DFT results

G0W0 and the Wannier-Mott model, for the lowest exciton, which may be dark or indirect gives orthorhombic CdYCsSe3 (space group Cmcm) (r2SCAN+rVV10 optimized structure) (remark: with the binding by the Wannier–Mott model) a computed E_g (optical) of 3.63 eV. As measured, it has an optical gap of 2.54 eV (for light along the 11.1 Å axis, at an unstated temperature, by optical absorption, on a single crystal).

r2SCAN+rVV10 predicts that rhombohedral In2Zn2S5 (space group R3m) has a cohesive energy per atom of 3.45 eV atom⁻¹.